Crystal, Space group, Case, Method, Remark, Result, observed
monoclinic ordered CuSe₀.₅S₁.₅, "P2₁/m, #11", -, r2SCAN+rVV10, -, mean atomic volume 18.1 Å^3/atom, -
trigonal Ag₆Ti₂Li₇, "P3̄m1, #164", -, r2SCAN, -, D_calc 5.18 g cm⁻³; cohesive energy (E_coh) 2.56 eV/atom; total density of states (TDOS) at E_F 0.495 per eV per atom, -
cubic ZnOsHf₂, "Fm3̄m, #225", -, r2SCAN, -, D_calc 14.52 g cm⁻³; energy above the lowest-energy combination of other phases 65 meV per atom; cohesive energy (E_coh) 6.02 eV/atom; total density of states (TDOS) at E_F 0.38 per eV per atom, -
tetragonal Pd₂FeMn, "P4/mmm, #123", -, r2SCAN, -, E_form -0.25 eV/atom, -
tetragonal Mn₂NaSbPo, "I4₁md, #109", -, a study of an altermagnet's splitting in HSE06 (with r2SCAN's k-mesh correction), from a coarse k-mesh, average altermagnetic splitting ⟨ΔE⟩ from HSE06 0.187 eV, -
Cr3AsN, I4/mcm, -, r2SCAN, -, E_form -0.37 eV/atom, -
TlGaSe2, I4/mcm, -, HSE06, -, calculated min. direct gap 1.03 eV, -
UO3, P6/mmm, -, r2SCAN+U, -, D_calc 8.76 g cm⁻³; energy above the lowest-energy combination of other phases 166 meV per atom, "UO3 (ϑ, hexagonal): density 7.37 g/cm³ (X-ray density, X-ray diffraction)"
tetragonal AlTl₂F₅, "P4/mmm, #123", -, r2SCAN, -, electronic contribution to the dielectric constant from r2SCAN 2.64, -
Mn2CoPdN, P4/mmm, -, r2SCAN, -, largest atomic magnetic moment 3.38 μB; saturation magnetisation μ_0M_s 1.83 T; magnitude of the spin polarization at the Fermi level 26 %; energy of the lowest non-ferromagnetic order relative to the ferromagnetic state 24 meV per magnetic atom, -
Cs3Sb, P63/mmc, -, HSE06, -, calculated min. direct gap 0.84 eV, "Cs3Sb (alloy, Fd-3m): band gap 1.6 eV (300 K)"
tetragonal AgMn₂LiAs₂, "P4/nmm, #129", -, r2SCAN, -, calculated min. direct gap 0.98 eV, -
tetragonal WCrBa₂O₆, "I4/mmm, #139", -, r2SCAN+U, -, D_calc 7.29 g cm⁻³, -
rhombohedral SnBaTl₄Te₄, "R3̄m, #166", -, r2SCAN+rVV10, -, mean atomic volume 36.6 Å^3/atom, -
trigonal InBiSe₂, "P3̄m1, #164", -, r2SCAN+rVV10, -, E_form -0.41 eV/atom, -
CaMnAl, Imma, -, r2SCAN, -, magnetic moment 0.00 Bohr magnetons per atom, -
monoclinic Bi₂Ge₃Te₆, "Cm, #8", -, r2SCAN+D4, -, E_form -0.10 eV/atom, Bi2Ge3Te6 (R-3m): formation enthalpy -234 kJ/mol
tetragonal PdNi₂F₆, "P4₂/mnm, #136", -, r2SCAN, -, calculated min. direct gap 1.92 eV, -
NiBe6BC2, I4/mmm, no spin, r2SCAN, -, E_form -0.10 eV/atom, -
hexagonal BeCo₃ZrB, "P6/mmm, #191", -, r2SCAN, -, mean atomic volume 10.8 Å^3/atom, -
rhombohedral Ni₉Ti₂Zr, "R3̄m, #166", -, r2SCAN, -, bulk modulus 204 GPa, -
orthorhombic HfK₂S₃, "Pnma, #62", -, r2SCAN, -, calculated min. direct gap 2.44 eV, -
hexagonal antimony pentachloride, "P6₃/mmc, #194", -, PBE+D3, -, mean atomic volume 31.7 Å^3/atom, volume 32.43 Å³/atom (diffraction)
cubic Fe₂TiP, "Fm3̄m, #225", -, r2SCAN, -, largest atomic magnetic moment 1.18 μB; saturation magnetisation μ_0M_s 0.00 T; magnitude of the spin polarization at the Fermi level 0.0 %; energy of the lowest non-ferromagnetic order relative to the ferromagnetic state -55 meV per magnetic atom, -